Formula	Case	experiment	Theory	Mean atomic volume [Å³ per atom]
cubic antiperovskite Na3OCl	+1.5% biaxial strain in the (001) plane	unstrained Na3OCl (Pm-3m): volume 18.18 Å³/atom (diffraction)	PET-MAD-S 1.6 (machine-learned potential)	18